{"compound": "Ru₃NiGeSi₃", "space_group": "No. 6", "method": "r²SCAN", "N(E) within ~0.2 eV of E_F [states/eV per atom]": 0.362}
{"compound": "YMnAl", "space_group": "No. 129", "method": "GGA-PBEsol", "v_t (polycrystal) [km/s]": 2.596, "Debye temperature from elastic constants [K]": 320.4}
{"compound": "Ge₂PBr", "system": "nanosheet, +1.2% biaxial strain in its plane", "method": "r²SCAN", "CBM depth below vacuum [eV]": 4.46}
{"compound": "Si-II", "system": "+3% uniaxial strain along [110]", "method": "GGA-PBEsol", "mean lateral strain ε_lat [%]": -0.940}
{"compound": "ilmenite-type MgGeO₃", "space_group": "No. 148", "method": "PET-OMAD-S (machine-learned potential)", "atomic volume [A^3/atom]": 9.8, "observed": "volume 9.67 Å³/atom (diffraction)"}
{"compound": "2H delafossite CuGaO₂", "method": "GGA-PBEsol", "frequency of the lowest Γ-point optical mode (negative values denote imaginary frequencies) [1/cm]": 54.34}
{"compound": "In₂GaP₂As", "space_group": "No. 44", "method": "PET-OMAD-S (machine-learned potential)", "atomic volume [A^3/atom]": 24.4}
{"compound": "YPtBi", "space_group": "F-43m", "system": "+1.6% uniaxial strain along [001], other dimensions held", "method": "LDA", "elastic strain energy [meV atom⁻¹]": 3.239, "tension-positive uniaxial stress [GPa]": 2.644}